Relaxed structures from a DFT study of Fe on As's site in As2Te3 (C2/m)

They can include metastable forms and reference structures, such as a clean host or a free molecule. Learned potentials proposed many of the starting structures, and made any amorphous part.

A periodic cell (As19FeTe30, charge +1, atomic moments summing to 3.6 μB), relaxed in r2SCAN+rVV10 with forces of up to 0.13 eV/Å left:
50
Lattice="-0.8559 0 9.9521 7.3066 -10.0542 0.0239 7.3066 10.0542 0.0239" pbc="T T T"
Te 5.439 1.957 0.238
Te 5.461 -1.971 0.265
Te 5.41 -6.062 0.371
Te 5.404 6.053 0.361
Te 12.737 -0.002 0.466
As 10.136 -3.919 1.369
As 10.138 3.913 1.364
As 3.019 -2.066 1.462
As 10.212 -0.001 1.457
As 3.002 2.071 1.45
Te 7.381 -0.006 2.609
Te 7.44 -4.055 2.719
Te 7.439 4.048 2.716
Te 7.582 -8.029 2.884
Te 7.586 8.029 2.87
Te 3.792 -0.001 3.416
Te 3.773 4.052 3.446
Te 3.775 -4.053 3.455
Te 10.863 -2.006 3.458
Te 10.859 2.002 3.466
As 8.334 -2.001 4.155
As 8.333 1.993 4.157
As 1.304 -0.002 4.313
As 8.599 -6.074 4.373
As 8.593 6.071 4.361
As 4.984 -2.122 5.513
As 4.974 2.122 5.509
As 5.317 -6.064 5.765
As 12.687 -0.002 5.832
As 5.31 6.068 5.766
Te 10.209 0 6.626
Te 2.599 2.006 6.647
Te 10.128 -3.959 6.652
Te 2.616 -1.988 6.679
Te 10.144 3.97 6.661
Te 6.229 -3.97 7.109
Te 5.768 0 7.148
Te 6.215 3.973 7.11
Te 6.33 -8.043 7.328
Te 6.329 8.04 7.329
Fe 3.535 -0.004 8.492
As 3.625 -4.126 8.582
As 10.968 -1.958 8.589
As 10.972 1.957 8.591
As 3.601 4.129 8.558
Te 8.404 -1.976 9.595
Te 8.404 1.976 9.593
Te 8.401 -6.02 9.673
Te 1.283 -0.004 9.673
Te 8.415 6.014 9.674

A periodic cell (As19FeTe30, charge +3), relaxed in r2SCAN+rVV10 with forces of up to 0.17 eV/Å left:
50
Lattice="-0.8559 0 9.9521 7.3066 -10.0542 0.0239 7.3066 10.0542 0.0239" pbc="T T T"
Te 5.346 -1.854 0.154
Te 5.344 1.848 0.15
Te 5.402 -6.056 0.385
Te 12.713 -0.011 0.432
Te 5.407 6.05 0.379
As 10.148 -3.951 1.39
As 10.167 -0.008 1.407
As 10.136 3.942 1.382
As 2.943 -2.059 1.46
As 2.938 2.06 1.456
Te 7.349 -0.006 2.644
Te 7.395 -4.024 2.668
Te 7.39 4.011 2.659
Te 7.503 -8.061 2.795
Te 7.508 8.052 2.798
Te 3.635 -4.051 3.401
Te 10.828 -1.999 3.435
Te 3.716 -0.008 3.415
Te 10.825 1.998 3.422
Te 3.64 4.034 3.413
As 8.289 -2.008 4.168
As 8.288 2.001 4.161
As 8.442 -6.038 4.268
As 1.235 -0.004 4.263
As 8.443 6.023 4.263
As 5.226 -2.094 5.646
As 5.24 2.082 5.653
As 5.388 -6.076 5.805
As 12.722 0 5.846
As 5.401 6.065 5.803
Te 10.199 -3.976 6.582
Te 10.223 0.001 6.612
Te 10.19 3.966 6.595
Te 2.837 -1.902 6.768
Te 2.846 1.888 6.766
Te 6.311 -4.012 7.225
Te 6.325 3.998 7.228
Te 5.883 -0.012 7.286
Te 6.359 -8.065 7.359
Te 6.359 8.061 7.357
Fe 3.556 -0.004 8.428
As 3.619 -4.081 8.567
As 10.95 -1.985 8.581
As 10.953 1.975 8.588
As 3.623 4.077 8.567
Te 8.39 -2.009 9.589
Te 1.364 -0.002 9.622
Te 8.389 1.989 9.584
Te 8.393 6.04 9.647
Te 8.399 -6.043 9.652

A periodic cell (As19FeTe30, charge +3, atomic moments summing to 2.1 μB), relaxed in r2SCAN+rVV10 with forces of up to 0.11 eV/Å left:
50
Lattice="-0.8559 0 9.9521 7.3066 -10.0542 0.0239 7.3066 10.0542 0.0239" pbc="T T T"
Te 5.398 -1.886 0.243
Te 5.402 1.882 0.243
Te 5.396 -6.048 0.377
Te 12.719 -0.001 0.442
Te 5.406 6.053 0.373
As 10.158 -3.93 1.391
As 10.145 3.931 1.386
As 2.944 -2.069 1.472
As 10.178 0 1.464
As 2.946 2.073 1.469
Te 7.373 -0.001 2.635
Te 7.405 -4.026 2.671
Te 7.398 4.023 2.669
Te 7.512 -8.032 2.756
Te 7.509 8.03 2.76
Te 3.66 -4.023 3.416
Te 3.668 -0.001 3.422
Te 3.662 4.019 3.422
Te 10.83 -2.018 3.491
Te 10.83 2.017 3.482
As 8.295 -2.01 4.172
As 1.176 -0.001 4.234
As 8.294 2.007 4.168
As 8.459 -6.054 4.272
As 8.458 6.049 4.27
As 5.188 -2.108 5.61
As 5.203 2.102 5.621
As 5.358 -6.061 5.798
As 12.726 0.006 5.816
As 5.36 6.06 5.797
Te 10.169 -4.017 6.646
Te 10.227 0.002 6.603
Te 10.166 4.012 6.646
Te 2.796 -1.903 6.722
Te 2.804 1.902 6.721
Te 6.296 -3.989 7.197
Te 5.897 -0.008 7.24
Te 6.306 3.991 7.201
Te 6.361 -8.047 7.318
Te 6.358 8.053 7.313
Fe 3.576 -0.002 8.496
As 3.601 -4.115 8.563
As 10.956 -1.951 8.584
As 10.961 1.951 8.592
As 3.611 4.117 8.567
Te 8.406 -1.976 9.609
Te 1.315 -0.001 9.61
Te 8.405 1.963 9.606
Te 8.4 -6.006 9.661
Te 8.392 6.005 9.657

A periodic cell (As19FeTe30, charge -3), relaxed in r2SCAN+rVV10 with forces of up to 0.11 eV/Å left:
50
Lattice="-0.8559 0 9.9521 7.3066 -10.0542 0.0239 7.3066 10.0542 0.0239" pbc="T T T"
Te 5.353 -1.855 0.103
Te 5.38 1.846 0.058
Te 5.428 -5.993 0.314
Te 12.676 -0.01 0.298
Te 5.393 6.121 0.343
As 10.17 -4.056 1.343
As 2.89 -1.973 1.309
As 2.97 1.957 1.4
As 10.219 0.116 1.625
As 10.294 3.876 1.563
Te 7.698 -8.073 2.873
Te 7.531 -4.079 2.875
Te 7.511 0.003 2.888
Te 7.535 4.104 2.892
Te 7.61 8.069 2.946
Te 11.133 2.028 3.338
Te 3.927 0.026 3.35
Te 3.918 4.026 3.367
Te 3.889 -4.002 3.457
Te 11.024 -1.979 3.467
As 8.557 -2.096 4.337
As 1.467 0.006 4.304
As 8.802 -6.133 4.39
As 8.726 6.087 4.426
As 7.992 2.031 4.529
As 5.528 2.073 5.421
As 5.213 -2.145 5.499
As 4.947 -6.042 5.618
As 4.983 6.07 5.601
As 12.134 -0.018 5.68
Te 9.855 -4.038 6.607
Te 2.863 -1.83 6.676
Te 9.824 4.043 6.658
Te 9.736 0.045 6.772
Te 2.622 1.866 6.867
Te 6.046 -8.078 7.054
Te 6.184 -4.103 7.066
Te 6.189 4.099 7.05
Te 6.046 8.091 7.073
Te 5.92 0.002 7.151
Fe 3.701 -0.021 8.359
As 3.518 3.872 8.419
As 3.542 -4.042 8.567
As 10.843 1.984 8.587
As 10.804 -2.003 8.667
Te 1.41 0.01 9.523
Te 8.337 6.146 9.627
Te 8.374 -6.044 9.666
Te 8.301 -2.038 9.726
Te 8.351 2.063 9.771

A periodic cell (As19FeTe30, charge -3, atomic moments summing to 3.6 μB), relaxed in r2SCAN+rVV10:
50
Lattice="-0.8559 0 9.9521 7.3066 -10.0542 0.0239 7.3066 10.0542 0.0239" pbc="T T T"
Te 5.434 -1.979 0.165
Te 5.421 1.983 0.181
Te 5.414 -6.03 0.327
Te 5.41 6.106 0.347
Te 12.7 0.025 0.381
As 2.904 -2.021 1.259
As 10.154 -3.976 1.356
As 2.983 1.995 1.437
As 10.21 0.139 1.558
As 10.231 3.839 1.557
Te 7.401 0.015 2.673
Te 7.457 4.123 2.793
Te 7.557 -4.09 2.893
Te 7.727 -8.034 3.03
Te 7.689 8.063 2.98
Te 4.006 0.014 3.33
Te 3.888 -4.046 3.429
Te 10.957 2.02 3.358
Te 3.969 4.032 3.441
Te 10.958 -1.921 3.457
As 8.45 -2.009 4.228
As 1.565 -0.012 4.369
As 7.683 2.03 4.389
As 8.771 6.1 4.466
As 8.898 -6.193 4.6
As 5.257 2.031 5.307
As 5.144 -2.117 5.517
As 5.028 -6.028 5.609
As 5.073 6.024 5.625
As 12.31 -0.042 5.729
Te 2.729 -1.962 6.547
Te 9.95 -3.968 6.61
Te 9.886 0.014 6.74
Te 9.92 3.989 6.655
Te 2.465 1.971 6.78
Te 6.173 4.011 7.014
Te 6.101 -8.052 7.117
Te 6.184 -4.081 7.059
Te 5.978 0.015 7.054
Te 6.16 8.082 7.138
Fe 3.607 0.017 8.406
As 3.53 3.934 8.445
As 10.884 1.966 8.542
As 3.584 -4.12 8.59
As 10.905 -1.973 8.679
Te 8.347 6.123 9.604
Te 8.397 -6.029 9.72
Te 8.353 -2.053 9.66
Te 1.224 0.043 9.665
Te 8.336 2.038 9.684

A periodic cell (As19FeTe30, charge -2, atomic moments summing to 4.2 μB), relaxed in r2SCAN+rVV10 with forces of up to 0.12 eV/Å left:
50
Lattice="-0.8559 0 9.9521 7.3066 -10.0542 0.0239 7.3066 10.0542 0.0239" pbc="T T T"
Te 5.409 -1.948 0.271
Te 5.409 1.947 0.271
Te 5.375 -6.041 0.381
Te 5.375 6.041 0.384
Te 12.65 0 0.475
As 2.902 -1.952 1.363
As 10.097 -0.001 1.409
As 2.901 1.952 1.36
As 10.154 -4.057 1.454
As 10.156 4.059 1.452
Te 7.421 -4.105 2.723
Te 7.353 -0.001 2.684
Te 7.427 4.102 2.727
Te 7.502 -8.035 2.815
Te 7.503 8.032 2.817
Te 3.706 -4.065 3.374
Te 10.842 -2.007 3.415
Te 3.687 0.001 3.391
Te 10.844 2.006 3.413
Te 3.704 4.064 3.373
As 8.342 -2.032 4.153
As 1.21 0.001 4.237
As 8.345 2.032 4.155
As 8.543 -6.062 4.291
As 8.548 6.064 4.295
As 5.276 -2.121 5.672
As 5.278 2.113 5.679
As 5.337 -6.093 5.837
As 5.339 6.087 5.838
As 12.662 -0.002 5.89
Te 10.148 -3.99 6.639
Te 2.817 -1.986 6.618
Te 10.165 -0.002 6.604
Te 2.817 1.986 6.617
Te 10.148 3.988 6.64
Te 6.163 -0.001 7.074
Te 6.308 -4.025 7.24
Te 6.309 4.028 7.244
Te 6.335 -8.059 7.358
Te 6.335 8.057 7.36
Fe 3.717 0.002 8.441
As 3.604 -4.037 8.573
As 10.862 -1.988 8.633
As 10.861 1.984 8.633
As 3.607 4.037 8.576
Te 8.37 -6.06 9.62
Te 8.333 -2.01 9.603
Te 1.166 -0.005 9.602
Te 8.33 2.007 9.606
Te 8.369 6.058 9.618

A periodic cell (As19FeTe30, charge -2, atomic moments summing to 0.6 μB), relaxed in r2SCAN+rVV10 with forces of up to 0.24 eV/Å left:
50
Lattice="-0.8559 0 9.9521 7.3066 -10.0542 0.0239 7.3066 10.0542 0.0239" pbc="T T T"
Te 5.351 -1.846 0.197
Te 5.354 1.85 0.202
Te 5.411 -6.035 0.399
Te 12.663 0.005 0.429
Te 5.406 6.039 0.391
As 10.178 -4.048 1.406
As 2.905 -1.966 1.4
As 2.908 1.969 1.398
As 10.181 4.049 1.407
As 10.137 0.006 1.454
Te 7.422 -4.086 2.721
Te 7.421 4.09 2.72
Te 7.491 -8.039 2.77
Te 7.396 0 2.75
Te 7.488 8.043 2.772
Te 3.712 -4.033 3.384
Te 10.875 -2.012 3.441
Te 3.644 0.002 3.447
Te 10.876 2.016 3.444
Te 3.711 4.038 3.386
As 8.537 -6.075 4.25
As 8.383 -2.055 4.179
As 1.153 0.003 4.221
As 8.383 2.062 4.178
As 8.539 6.079 4.248
As 5.311 -2.115 5.649
As 5.31 2.114 5.646
As 5.314 -6.069 5.824
As 12.56 -0.001 5.819
As 5.307 6.071 5.817
Te 10.126 -4.014 6.633
Te 10.132 4.019 6.631
Te 10.1 0.002 6.671
Te 2.945 -1.839 6.76
Te 2.943 1.843 6.755
Te 6.329 -4.004 7.241
Te 5.954 0.002 7.228
Te 6.327 4.013 7.233
Te 6.269 -8.081 7.296
Te 6.265 8.08 7.292
Fe 3.709 0.003 8.458
As 3.645 -4.003 8.569
As 10.871 -2.007 8.623
As 10.873 2.012 8.62
As 3.64 4.004 8.569
Te 1.356 -0.001 9.543
Te 8.404 -6.077 9.619
Te 8.346 -2.02 9.639
Te 8.345 2.023 9.634
Te 8.408 6.078 9.621

A periodic cell (As19FeTe30, atomic moments summing to 1.2 μB), relaxed in r2SCAN+rVV10:
50
Lattice="-0.8559 0 9.9521 7.3066 -10.0542 0.0239 7.3066 10.0542 0.0239" pbc="T T T"
Te 5.351 -1.846 0.229
Te 5.355 1.846 0.228
Te 5.414 -6.019 0.379
Te 12.699 -0.001 0.409
Te 5.417 6.017 0.376
As 10.191 -4.011 1.403
As 2.892 -1.979 1.418
As 2.896 1.98 1.417
As 10.188 4.01 1.406
As 10.197 0.001 1.459
Te 7.44 -4.041 2.714
Te 7.433 -0.001 2.722
Te 7.438 4.04 2.714
Te 7.492 -8.034 2.765
Te 7.493 8.035 2.765
Te 3.703 -4.012 3.418
Te 3.644 -0.002 3.426
Te 3.704 4.007 3.418
Te 10.922 -2.027 3.452
Te 10.919 2.025 3.453
As 8.418 -2.035 4.202
As 1.153 0 4.223
As 8.413 2.03 4.203
As 8.526 -6.064 4.271
As 8.525 6.062 4.271
As 5.233 -2.097 5.653
As 5.237 2.094 5.653
As 5.267 -6.049 5.766
As 12.576 0.001 5.789
As 5.268 6.051 5.765
Te 10.107 -4.028 6.649
Te 2.831 -1.858 6.726
Te 10.131 0 6.665
Te 2.832 1.853 6.723
Te 10.107 4.026 6.652
Te 6.295 -4.017 7.213
Te 5.965 -0.002 7.237
Te 6.296 4.017 7.211
Te 6.27 -8.045 7.26
Te 6.271 8.046 7.259
Fe 3.648 0 8.454
As 3.614 -4.024 8.576
As 10.909 -1.999 8.597
As 10.908 2 8.597
As 3.614 4.023 8.571
Te 8.392 -6.05 9.636
Te 1.292 -0.003 9.56
Te 8.391 6.046 9.637
Te 8.391 -2.005 9.652
Te 8.389 2.001 9.652

A periodic cell (As19FeTe30, atomic moments summing to 2.9 μB), relaxed in r2SCAN+rVV10 with forces of up to 0.11 eV/Å left:
50
Lattice="-0.8559 0 9.9521 7.3066 -10.0542 0.0239 7.3066 10.0542 0.0239" pbc="T T T"
Te 5.339 1.879 0.165
Te 5.38 6.008 0.335
Te 5.423 -6.072 0.423
Te 5.499 -2.011 0.351
Te 12.705 0.016 0.47
As 10.116 -3.916 1.363
As 2.993 -2.065 1.41
As 2.917 1.941 1.422
As 10.166 3.98 1.399
As 10.18 0.044 1.464
Te 7.366 -0.003 2.636
Te 7.395 4.044 2.652
Te 7.49 -4.084 2.793
Te 7.534 8.034 2.776
Te 7.567 -8.039 2.936
Te 3.687 -4.064 3.397
Te 10.89 -1.966 3.424
Te 3.748 -0.037 3.412
Te 10.829 2.033 3.479
Te 3.864 4.052 3.481
As 8.372 -2.001 4.181
As 8.303 2.011 4.153
As 1.26 -0.045 4.284
As 8.509 6.047 4.254
As 8.691 -6.125 4.449
As 4.92 2.218 5.387
As 5.242 -2.101 5.674
As 5.198 6.082 5.716
As 5.404 -6.057 5.825
As 12.67 0.002 5.85
Te 10.192 0.023 6.646
Te 2.574 2.019 6.566
Te 10.212 4.023 6.636
Te 10.034 -3.936 6.654
Te 2.816 -1.929 6.753
Te 6.163 4.004 7.035
Te 5.856 -0.006 7.164
Te 6.346 -4.009 7.256
Te 6.282 8.024 7.308
Te 6.351 -8.064 7.372
Fe 3.62 -0.052 8.462
As 3.523 4.091 8.523
As 3.695 -4.092 8.624
As 10.943 -1.964 8.614
As 10.936 1.995 8.601
Te 8.383 -1.975 9.632
Te 1.288 0.004 9.617
Te 8.388 2.012 9.572
Te 8.442 6.034 9.608
Te 8.357 -6.042 9.693

A periodic cell (As19FeTe30, atomic moments summing to 4.4 μB), relaxed in r2SCAN+rVV10:
50
Lattice="-0.8559 0 9.9521 7.3066 -10.0542 0.0239 7.3066 10.0542 0.0239" pbc="T T T"
Te 5.443 -1.964 0.283
Te 5.433 1.976 0.274
Te 5.401 -6.083 0.375
Te 5.376 6.074 0.369
Te 12.671 -0.004 0.456
As 10.135 -3.976 1.398
As 2.971 -2.031 1.426
As 2.973 2.02 1.436
As 10.167 3.981 1.408
As 10.148 0.005 1.451
Te 7.351 0.009 2.631
Te 7.416 -4.088 2.704
Te 7.427 4.09 2.703
Te 7.55 -8.044 2.825
Te 7.551 8.031 2.823
Te 3.721 -4.049 3.411
Te 10.821 -1.998 3.443
Te 3.737 -0.004 3.414
Te 10.833 2 3.444
Te 3.714 4.045 3.403
As 8.307 -2.02 4.143
As 8.32 2.025 4.146
As 8.556 -6.066 4.319
As 1.262 -0.007 4.272
As 8.559 6.056 4.316
As 5.197 -2.08 5.64
As 5.159 2.082 5.618
As 5.342 -6.064 5.806
As 12.645 -0.003 5.828
As 5.303 6.064 5.786
Te 10.128 -3.983 6.622
Te 10.157 0.004 6.607
Te 10.165 3.988 6.628
Te 2.781 -1.98 6.662
Te 2.747 1.975 6.652
Te 6.316 -3.997 7.206
Te 6.025 0.009 7.166
Te 6.282 3.996 7.181
Te 6.326 -8.072 7.325
Te 6.311 8.052 7.31
Fe 3.584 -0.001 8.52
As 3.629 -4.094 8.574
As 10.889 -1.967 8.595
As 10.899 1.964 8.592
As 3.601 4.097 8.566
Te 8.393 -6.04 9.644
Te 8.353 -1.994 9.597
Te 8.367 2.006 9.595
Te 8.414 6.031 9.636
Te 1.204 -0.008 9.666

A periodic cell (As19FeTe30, charge +2, atomic moments summing to 2.8 μB), relaxed in r2SCAN+rVV10 with forces of up to 0.12 eV/Å left:
50
Lattice="-0.8559 0 9.9521 7.3066 -10.0542 0.0239 7.3066 10.0542 0.0239" pbc="T T T"
Te 5.423 -1.91 0.264
Te 5.425 1.913 0.263
Te 5.397 -6.057 0.368
Te 12.713 0 0.418
Te 5.402 6.056 0.359
As 10.161 -3.94 1.379
As 10.152 3.942 1.376
As 2.969 -2.061 1.464
As 10.201 0.003 1.469
As 2.972 2.063 1.465
Te 7.417 -4.033 2.703
Te 7.419 -0.003 2.701
Te 7.411 4.03 2.697
Te 7.523 -8.032 2.766
Te 7.521 8.03 2.764
Te 3.685 -4.012 3.414
Te 3.678 -0.007 3.428
Te 3.695 4.005 3.426
Te 10.878 -2.036 3.474
Te 10.874 2.039 3.472
As 8.36 -2.029 4.199
As 1.194 -0.002 4.232
As 8.355 2.026 4.195
As 8.495 -6.068 4.282
As 8.488 6.062 4.277
As 5.18 -2.11 5.621
As 5.181 2.107 5.618
As 5.302 -6.053 5.772
As 12.618 0.003 5.769
As 5.296 6.057 5.768
Te 10.16 0.001 6.628
Te 10.121 -4.024 6.652
Te 2.789 -1.909 6.728
Te 2.79 1.901 6.724
Te 10.127 4.024 6.652
Te 6.283 -4.001 7.192
Te 5.904 -0.004 7.247
Te 6.283 4.003 7.184
Te 6.303 -8.056 7.262
Te 6.301 8.059 7.259
Fe 3.597 -0.001 8.506
As 3.605 -4.108 8.566
As 10.938 -1.957 8.578
As 10.939 1.959 8.583
As 3.609 4.108 8.565
Te 8.4 -1.978 9.629
Te 1.328 0 9.598
Te 8.397 1.968 9.622
Te 8.402 -6.024 9.662
Te 8.394 6.02 9.655

A periodic cell (As19FeTe30, charge +2, net moment 3 μB), relaxed in HSE06:
50
Lattice="-0.8559 0 9.9521 7.3066 -10.0542 0.0239 7.3066 10.0542 0.0239" pbc="T T T"
Te 5.424 -1.964 0.31
Te 5.433 1.974 0.314
Te 5.396 6.056 0.343
Te 5.39 -6.049 0.351
Te 12.709 0.001 0.43
As 10.184 -3.952 1.388
As 2.95 -2.029 1.44
As 10.196 0.002 1.439
As 2.957 2.029 1.444
As 10.176 3.958 1.386
Te 7.412 -0.003 2.634
Te 7.454 -4.04 2.701
Te 7.445 4.034 2.695
Te 7.551 -8.029 2.775
Te 7.547 8.025 2.774
Te 3.702 -4.037 3.41
Te 3.68 -0.01 3.397
Te 3.711 4.025 3.423
Te 10.858 -2.006 3.475
Te 10.853 2.009 3.47
As 8.35 -2.003 4.157
As 1.206 -0.004 4.224
As 8.344 2 4.153
As 8.549 -6.061 4.27
As 8.543 6.053 4.263
As 5.124 -2.102 5.614
As 5.123 2.099 5.609
As 5.291 -6.053 5.784
As 12.656 0.005 5.807
As 5.284 6.054 5.775
Te 10.197 0.005 6.63
Te 10.142 -4.003 6.684
Te 2.733 -1.959 6.687
Te 2.734 1.947 6.69
Te 10.147 4.002 6.684
Te 6.241 -3.995 7.183
Te 5.892 -0.002 7.183
Te 6.241 3.996 7.171
Te 6.297 -8.043 7.288
Te 6.292 8.045 7.281
Fe 3.604 0.001 8.496
As 3.602 -4.101 8.584
As 10.948 -1.964 8.588
As 10.951 1.968 8.598
As 3.611 4.104 8.588
Te 8.427 -1.995 9.641
Te 8.426 1.984 9.636
Te 8.424 -6.019 9.677
Te 1.24 -0.002 9.688
Te 8.414 6.012 9.666

A periodic cell (As19FeTe30, charge +1, net moment 2 μB), relaxed in HSE06:
50
Lattice="-0.8559 0 9.9521 7.3066 -10.0542 0.0239 7.3066 10.0542 0.0239" pbc="T T T"
Te 5.378 -1.915 0.267
Te 5.446 1.991 0.309
Te 5.402 -6.037 0.359
Te 12.733 -0.01 0.437
Te 5.406 6.05 0.352
As 10.188 -3.962 1.39
As 2.921 -2.001 1.43
As 10.238 -0.009 1.437
As 2.975 2.044 1.425
As 10.186 3.947 1.404
Te 7.428 -0.007 2.643
Te 7.457 -4.035 2.706
Te 7.475 4.038 2.732
Te 7.566 -8.036 2.813
Te 7.566 8.02 2.849
Te 3.723 -0.006 3.4
Te 3.723 4.036 3.394
Te 3.769 -4.06 3.469
Te 10.887 -2.019 3.47
Te 10.891 1.994 3.472
As 8.385 -2.004 4.15
As 8.386 1.99 4.158
As 8.569 -6.059 4.273
As 1.26 0.004 4.26
As 8.606 6.058 4.317
As 4.988 -2.117 5.542
As 5.074 2.084 5.589
As 5.254 -6.046 5.759
As 12.667 0.008 5.822
As 5.279 6.062 5.765
Te 2.606 -2.022 6.642
Te 10.219 0.007 6.647
Te 10.14 -3.991 6.681
Te 2.678 1.968 6.68
Te 10.123 3.978 6.706
Te 6.194 -3.965 7.114
Te 5.805 0.007 7.147
Te 6.228 3.985 7.136
Te 6.297 -8.022 7.282
Te 6.297 8.037 7.288
Fe 3.54 0.012 8.456
As 3.6 -4.093 8.606
As 10.951 -1.972 8.597
As 10.963 1.987 8.594
As 3.632 4.103 8.592
Te 8.436 -1.986 9.633
Te 8.451 1.981 9.648
Te 8.439 -6.028 9.666
Te 1.221 -0.032 9.69
Te 8.414 6.004 9.695

A periodic cell (As19FeTe30, net moment 3 μB), relaxed in HSE06:
50
Lattice="-0.8559 0 9.9521 7.3066 -10.0542 0.0239 7.3066 10.0542 0.0239" pbc="T T T"
Te 5.345 1.921 0.187
Te 5.344 6.025 0.314
Te 5.397 -6.081 0.413
Te 5.474 -2.032 0.357
Te 12.684 0.019 0.453
As 10.106 -3.899 1.338
As 3.003 -2.087 1.435
As 2.931 1.929 1.393
As 10.179 3.985 1.405
As 10.196 0.056 1.473
Te 7.399 -0.006 2.621
Te 7.407 4.044 2.662
Te 7.502 -4.102 2.787
Te 7.56 8.04 2.779
Te 7.593 -8.043 2.932
Te 3.661 -4.086 3.389
Te 10.879 -1.969 3.412
Te 3.758 -0.035 3.389
Te 10.816 2.019 3.469
Te 3.833 4.067 3.504
As 8.383 -2.007 4.144
As 8.308 2.007 4.133
As 8.501 6.039 4.237
As 1.302 -0.039 4.272
As 8.671 -6.114 4.429
As 4.899 2.253 5.372
As 5.248 -2.118 5.697
As 5.174 6.107 5.731
As 5.404 -6.063 5.852
As 12.688 0.012 5.863
Te 2.582 2.028 6.553
Te 10.233 4.009 6.647
Te 10.038 -3.928 6.675
Te 2.823 -1.987 6.706
Te 10.223 0.022 6.652
Te 6.127 4.018 7.022
Te 5.88 -0.028 7.147
Te 6.33 -4.023 7.279
Te 6.265 8.033 7.312
Te 6.342 -8.064 7.378
Fe 3.622 -0.061 8.462
As 3.515 4.106 8.533
As 10.923 -1.948 8.607
As 10.916 1.998 8.605
As 3.699 -4.09 8.652
Te 8.392 -1.959 9.636
Te 8.413 2.004 9.591
Te 8.469 6.027 9.636
Te 8.367 -6.038 9.693
Te 1.257 0 9.665

A periodic cell (As19FeTe30, charge -1, net moment 4 μB), relaxed in HSE06:
50
Lattice="-0.8559 0 9.9521 7.3066 -10.0542 0.0239 7.3066 10.0542 0.0239" pbc="T T T"
Te 5.415 -1.994 0.279
Te 5.397 1.995 0.294
Te 5.374 -6.058 0.353
Te 12.643 0.005 0.442
Te 5.375 6.062 0.358
As 10.185 -4.001 1.438
As 2.943 -1.973 1.383
As 10.149 0.007 1.42
As 2.937 1.975 1.41
As 10.19 4.021 1.435
Te 7.384 0.004 2.639
Te 7.481 -4.099 2.739
Te 7.471 4.101 2.732
Te 7.582 -8.039 2.886
Te 7.588 8.036 2.87
Te 3.748 -4.085 3.394
Te 10.857 -1.982 3.414
Te 3.77 -0.002 3.393
Te 10.856 1.989 3.409
Te 3.761 4.084 3.418
As 8.37 -2.009 4.138
As 8.368 2.019 4.133
As 8.627 -6.048 4.33
As 1.321 -0.004 4.281
As 8.62 6.049 4.322
As 5.172 -2.076 5.607
As 5.135 2.062 5.618
As 5.251 -6.058 5.786
As 5.236 6.04 5.784
As 12.607 -0.004 5.853
Te 2.765 -2.007 6.609
Te 10.143 -0.001 6.628
Te 2.73 2.001 6.627
Te 10.108 3.974 6.647
Te 10.098 -3.975 6.656
Te 6.031 -0.011 7.097
Te 6.259 -4.005 7.168
Te 6.245 3.987 7.166
Te 6.275 -8.048 7.303
Te 6.273 8.036 7.295
Fe 3.613 -0.004 8.473
As 3.614 -4.044 8.577
As 10.87 -1.998 8.6
As 10.864 1.993 8.602
As 3.612 4.042 8.61
Te 8.376 -2.022 9.627
Te 8.37 2.015 9.621
Te 8.427 6.063 9.648
Te 8.421 -6.061 9.673
Te 1.153 0.009 9.712

A periodic cell (As19FeTe30, charge -1), relaxed in HSE06:
50
Lattice="-0.8559 0 9.9521 7.3066 -10.0542 0.0239 7.3066 10.0542 0.0239" pbc="T T T"
Te 5.331 -1.854 0.186
Te 5.338 1.857 0.193
Te 5.408 -6.019 0.366
Te 12.684 0.001 0.409
Te 5.409 6.016 0.363
As 10.232 -4.021 1.416
As 2.908 -1.962 1.384
As 10.213 0 1.439
As 2.91 1.958 1.382
As 10.231 4.025 1.416
Te 7.471 -4.061 2.721
Te 7.433 0 2.695
Te 7.468 4.059 2.72
Te 7.522 -8.038 2.817
Te 7.52 8.038 2.815
Te 3.727 -4.051 3.424
Te 10.905 -2.004 3.439
Te 3.695 -0.002 3.427
Te 10.903 2.003 3.438
Te 3.731 4.045 3.426
As 8.417 -2.026 4.165
As 1.221 -0.002 4.23
As 8.415 2.023 4.166
As 8.571 -6.053 4.269
As 8.568 6.05 4.266
As 5.187 -2.064 5.637
As 5.184 2.06 5.638
As 5.221 -6.034 5.777
As 12.572 0 5.834
As 5.217 6.035 5.774
Te 10.08 -3.999 6.663
Te 10.139 0 6.685
Te 2.817 1.878 6.749
Te 10.084 3.998 6.662
Te 2.826 -1.879 6.756
Te 6.248 -3.998 7.187
Te 5.887 -0.004 7.229
Te 6.246 3.998 7.181
Te 6.252 -8.031 7.27
Te 6.252 8.03 7.268
Fe 3.633 0.006 8.435
As 3.607 -3.979 8.571
As 10.898 -2.023 8.601
As 10.898 2.023 8.6
As 3.605 3.974 8.569
Te 1.311 -0.004 9.601
Te 8.42 -6.066 9.662
Te 8.412 -2.024 9.657
Te 8.412 2.02 9.657
Te 8.421 6.064 9.661

A periodic cell (As19FeTe30, charge -1, net moment 4 μB), relaxed in HSE06:
50
Lattice="-0.8559 0 9.9521 7.3066 -10.0542 0.0239 7.3066 10.0542 0.0239" pbc="T T T"
Te 5.403 -1.984 0.303
Te 5.416 1.987 0.295
Te 5.391 -6.048 0.353
Te 12.675 0 0.433
Te 5.39 6.046 0.351
As 10.212 -4.006 1.434
As 2.928 -1.978 1.395
As 10.19 -0.001 1.418
As 2.935 1.97 1.382
As 10.213 4.005 1.436
Te 7.487 -4.075 2.736
Te 7.418 -0.002 2.669
Te 7.486 4.072 2.735
Te 7.572 -8.027 2.852
Te 7.564 8.028 2.855
Te 3.74 -4.077 3.428
Te 10.889 -1.992 3.423
Te 3.728 -0.004 3.416
Te 10.887 1.986 3.423
Te 3.741 4.071 3.42
As 8.406 -2.016 4.157
As 8.404 2.011 4.158
As 8.601 -6.038 4.312
As 1.267 -0.001 4.266
As 8.597 6.032 4.308
As 5.119 -2.047 5.615
As 5.127 2.058 5.597
As 5.223 -6.038 5.768
As 12.602 0 5.832
As 5.221 6.043 5.763
Te 2.717 -2.017 6.636
Te 10.15 -0.001 6.646
Te 2.73 2.014 6.628
Te 10.091 -3.98 6.672
Te 10.094 3.979 6.674
Te 6.23 -3.985 7.149
Te 6.023 0.009 7.105
Te 6.231 3.989 7.14
Te 6.265 -8.036 7.275
Te 6.264 8.034 7.274
Fe 3.595 0.002 8.467
As 3.622 -4.011 8.599
As 10.893 -2.001 8.599
As 10.895 2.001 8.595
As 3.618 4.013 8.584
Te 8.404 -2.018 9.633
Te 8.408 2.015 9.634
Te 8.433 -6.063 9.668
Te 1.13 -0.01 9.711
Te 8.433 6.056 9.672
